First-principles data

Q: What does MS2 give for Hf4Al2CN (space group No. 164)?
A: The DOS near E_F (about ±0.2 eV) is 0.324 states/eV per atom.

Task: estimate the TPSS result for LiMg2Pt (space group No. 225) ((111) plane strained biaxially by +1%).
Answer: DOS near E_F (about ±0.2 eV) 0.368 states/eV per atom and average Fermi velocity 8.205 10⁵ m/s

Q: What does PBE give for IrCo5 (space group No. 38) ((100) plane strained biaxially by -1%)?
A: The DOS near E_F (about ±0.2 eV) is 1.093 states/eV per atom, the spin polarisation of the electronic states near the Fermi level is -28.96 %, the largest atomic spin magnetic moment is 1.762 Bohr magnetons, the strain-induced change in total energy is 3.718 meV/atom and the average in-plane normal stress (+ tensile, − compressive) is -5.055 GPa.

Q: What does WC give for 2H-barium cobaltate (space group No. 194)?
A: The DOS near E_F (about ±0.2 eV) is 0.457 states/eV per atom, the spin polarisation of the electronic states near the Fermi level is -94.01 % and the largest atomic spin magnetic moment is 0.777 Bohr magnetons.
In experiments on it, the ordered moment is 0.53 μB (hexagonal, chains of face-sharing CoO6 octahedra, for Co, neutron powder diffraction).

Task: estimate the r2SCAN result for ScGe2TaS6 (space group No. 225).
Answer: DOS near E_F (about ±0.2 eV) 0.216 states/eV per atom

Task: estimate the LDA result for C16 Zr2Fe (uniaxial strain ∥ [100]: +1%).
Answer: DOS near E_F (about ±0.2 eV) 1.016 states/eV per atom

Q: What does PBE give for SrNi2As2 (space group I4/mmm)?
A: The DOS near E_F (about ±0.2 eV) is 0.646 states/eV per atom.

Q: What does r2SCAN+rVV10 give for SnSe2 (space group P63/mmc)?
A: The DOS near E_F (about ±0.2 eV) is 0.372 states/eV per atom and the energy difference ΔE with respect to the octahedral 1T phase is 269.2 meV/atom.

Q: What does RPBE+D3 give for LiAg2H6 (space group No. 150)?
A: The DOS near E_F (about ±0.2 eV) is 0.115 states/eV per atom.

Task: estimate the PBE+D3(BJ) result for Sc2In2Te3 (space group No. 166).
Answer: DOS near E_F (about ±0.2 eV) 0.963 states/eV per atom

Task: estimate the r2SCAN+rVV10 result for HgCl (space group Pm-3m).
Answer: DOS near E_F (about ±0.2 eV) 0.880 states/eV per atom, average Fermi velocity 3.948 10⁵ m/s and E − E(I4/mmm) 452.6 meV/atom

Q: What does r2SCAN+D3(BJ)+SOC give for HfMoN2 (space group No. 187)?
A: The DOS near E_F (about ±0.2 eV) is 0.553 states/eV per atom and the average Fermi velocity is 2.656 10⁵ m/s.

Task: estimate the PBEsol result for In3AlP4 (space group Pmmm).
Answer: DOS near E_F (about ±0.2 eV) 0.331 states/eV per atom

Q: What does PBEsol give for SrFeCO2 (space group No. 123) ((100) plane strained biaxially by -2.4%)?
A: The DOS near E_F (about ±0.2 eV) is 0.388 states/eV per atom, the spin polarisation of the electronic states near the Fermi level is -11.85 %, the largest atomic spin magnetic moment is 1.811 Bohr magnetons and the average in-plane normal stress (+ tensile, − compressive) is -8.317 GPa.

Q: What does PBEsol give for CuGaAl (space group No. 47)?
A: The DOS near E_F (about ±0.2 eV) is 0.327 states/eV per atom and the average Fermi velocity is 10.35 10⁵ m/s.

Q: What does LAK give for Fe2CoNi (space group Pmmm) (+1% uniaxial strain along [010], other dimensions held)?
A: The DOS near E_F (about ±0.2 eV) is 0.792 states/eV per atom, the average Fermi velocity is 3.486 10⁵ m/s, the spin polarisation of the electronic states near the Fermi level is -68.79 % and the largest atomic spin magnetic moment is 2.905 Bohr magnetons.